DFT results

Task: estimate the PET-OMAD-S (machine-learned potential) result for O12Sc5WY (No. 1) ((001)-plane biaxial strain: -2%).
Answer: volume 11.3 Å³ per atom

Q: What does r²SCAN+rVV10 give for Cs2Sr2AsSb (P4mm)?
A: The volume is 43.8 Å³ per atom.

Task: estimate the DFT (r2SCAN) result for ordered Ta0.75Nb0.25AsP (No. 1).
Answer: volume 17.1 Å³ per atom

Q: What does DFT (r2SCAN) give for AlN3Y2 (No. 71)?
A: The volume is 12.7 Å³ per atom.

Task: estimate the PET-OMat-S (machine-learned potential) result for CaCuAl4Ge2 (R-3m).
Answer: volume 19.6 Å³ per atom

Q: What does DFT (r2SCAN) give for BeCd2Te3 (P3m1)?
A: The volume is 31.0 Å³ per atom.

Q: What does AM05 give for Bi3Ga3InP (No. 25)?
A: The volume is 30.2 Å³ per atom.

Q: What does DFT-PBEsol give for BeGe2HgP4 (No. 82)?
A: The volume is 19.6 Å³ per atom.

Q: What does DFT-PBEsol give for AsCu2LiS4 (No. 121)?
A: The volume is 18.4 Å³ per atom.

Q: What does DFT-PBEsol give for F3KLi2 (No. 71)?
A: The volume is 11.5 Å³ per atom.

Q: What does PET-OMAD-S (machine-learned potential) give for InO4Ta (No. 12)?
A: The volume is 14.3 Å³ per atom.
In experiments on InO4Ta (P2/c), the volume is 11.98 Å³/atom (diffraction).

Q: What does DFT-PBEsol give for InLi2Pt (No. 123)?
A: The volume is 15.6 Å³ per atom.